Simulation summary

| Compound | Space group | Case | Functional | Remark | Result | expt. |
|---|---|---|---|---|---|---|
| MgZnO₂ | P6̄m2, no. 187 | (101̄0) in-plane biaxial strain of -2.25% | rigid-ion Morse (force field) | - | strain energy E_s 5.760 meV atom⁻¹; average in-plane normal stress (+ tensile, − compressive) -3.852 GPa | - |
| NaAuZnO2 | I4mm | at 7.5 GPa | RPBE | - | mean atomic volume 14.2 Å^3/atom | - |
| HfTiS₂Se₂ | - | two-dimensional structure, +3% equibiaxial in-plane strain | DFT (PBEsol) | - | computed E_g 0.34 eV | - |
| Cd2Sn2SSe3 | R3m | -1% biaxial strain in the (10-10) plane | DFT (LDA) | - | length of lattice vector c 38.55 Å; volumetric mass density 6.630 g cm⁻³; nearest-neighbor distance averaged over all atoms 2.791 Å; shortest Cd–neighbor distance in the first coordination shell 2.708 Å; maximum first-shell bond length around cadmium 2.826 Å; strain perpendicular to the (101̄0) plane 1.016 % | - |
| Ge₃Si | P3m1, no. 156 | - | DFT (PBEsol) | - | mean atomic volume 22.2 Å^3/atom | - |
| Rb2Zr2O5 | P4/mmm | - | DFT (r2SCAN) | - | computed direct band gap 2.233 eV | - |
| Mg2SSe | P4/mmm | +1.5% uniaxial strain along [110] | MACE-MPA-0 (machine-learned potential) | - | strain energy E_s 1.350 meV atom⁻¹; uniaxial normal stress (compression negative) 1.453 GPa | - |
| NbMo | P2/m, no. 10 | - | PET-OMat-S (machine-learned potential) | - | mean atomic volume 17.0 Å^3/atom | - |
| Sn2CGe | P63mc | -1% biaxial strain in the (0001) plane | DFT (LDA) | - | density of states within about 0.2 eV of the Fermi energy 0.165 states/eV per atom; strain energy E_s 2.270 meV atom⁻¹; average in-plane normal stress (+ tensile, − compressive) -1.573 GPa | - |
| Ba₂TiSnO₆ | Amm2, no. 38 | +2.4% strain along the [100] axis, no transverse cell relaxation | DFT (PBEsol) | doubtful | orientationally averaged effective hole mass (harmonic average) 1.130 m_e | - |
| hafnium zirconate | P4̄m2, no. 115 | - | DFT (PBE) | doubtful: it includes the strain energy of another functional's geometry | formation energy -3.40 eV/atom | - |
| GeSn3C6 | Cm | - | rSCAN | doubtful: it includes the strain energy of another functional's geometry | formation energy 0.83 eV/atom | - |
| Ag₄WO₄ | I4/mmm, no. 139 | - | DFT (LDA) | - | mean atomic volume 13.3 Å^3/atom | - |
| Ag₂SnHfO₄ | Cm, no. 8 | - | rev-vdW-DF2 | - | mean bond length between the Ag site and its 4 nearest neighbours 2.574 Å | - |
| 4H-SiC | P63mc | -1.2% biaxial strain in the (0001) plane | GW (G0W0@PBE) | - | computed direct band gap 4.282 eV | unstrained SiC (cubic, F-43m): smallest direct gap 6.0 eV (300 K) |
| MoReS₂Te₂ | P6̄m2, no. 187 | - | DFT (r2SCAN) | doubtful: it includes the strain energy of another functional's geometry | formation energy -0.30 eV/atom | - |
| MnFePtNi | Pmmm, no. 47 | shear strain of +6.75% between the [100] and [010] directions | DFT (PBE) | - | net spin moment 0.00 μB per atom | - |
| A15 V3Ge | Pm-3n | - | DFT (LDA) | - | density of states within about 0.2 eV of the Fermi energy 1.509 states/eV per atom | - |
| beta-trigermanium tetranitride | - | (0001) in-plane biaxial strain of -1.2% | DFT (PBEsol) | - | computed E_g 2.18 eV | - |
| hexagonal diamond elemental silicon | - | - | SCC-DFTB (tight binding) | - | lowest optical phonon frequency at Γ (imaginary shown as negative) 125.6 cm-1 | - |
| Ni2Ge | P63/mmc | at 15 GPa | DFT (LDA) | - | density of states within about 0.2 eV of the Fermi energy 0.544 states/eV per atom | - |
| Cs₃K₃MnO₄ | P6₃mc, no. 186 | - | PBE+U | - | lattice constant a 9.439 Å; length of lattice vector c 6.712 Å | - |
| SiGe₇ | Cm, no. 8 | +2% biaxial strain in (010), no Poisson relaxation | DFT (r2SCAN) | - | nearest-neighbor distance averaged over all atoms 2.458 Å; shortest Ge–neighbor distance in the first coordination shell 2.440 Å; maximum first-shell bond length around germanium 2.515 Å | - |
| bismuth scandium oxide | R3c, no. 161 | - | vdW-DF-C09 | - | formation energy -2.64 eV/atom | - |
| Cd5Se2Te3 | R3m | +2.25% shear strain between [1-100] and [11-20] | DFT (PBE) | - | computed direct band gap 0.151 eV | - |
| face-centered cubic columbium | - | - | DFT (PBE) | - | mean atomic volume 18.7 Å^3/atom | Nb (Im-3m): volume 18.56 Å³/atom (diffraction) |
| CsCl-type iron monoaluminide | - | +2% biaxial strain in (001), no Poisson relaxation | DFT (PBE) | - | net spin moment 0.38 μB per atom | - |
| NaMnTi₃O₈ | Cm, no. 8 | - | PBE+U | - | computed k-mesh bandgap (can be wider than the actual bandgap, values under 0.1 eV given as 0) 0.83 eV | - |
| HfZrTi₂O₈ | I4̄, no. 82 | - | SevenNet-0 (machine-learned potential) | - | mean atomic volume 10.9 Å^3/atom | - |
| Al₄Te₂SeS | P3m1, no. 156 | +1.6% biaxial strain in (0001), no Poisson relaxation | PBE+D3(BJ) | doubtful | mean electronic dielectric constant ε_∞ 7.541 | - |
| Sb₂Br₂ClI₃ | - | two-dimensional structure | HSEsol | - | computed E_g 3.01 eV | - |
| silver metaniobate | Cmcm, no. 63 | +0.5% strain applied along the [001] axis | HSE06@PBE | - | computed direct band gap 2.883 eV | AgNbO3 (Pbcm): optical gap 2.8 eV (roughly, at an unstated temperature, by optical absorption, on a polycrystal) |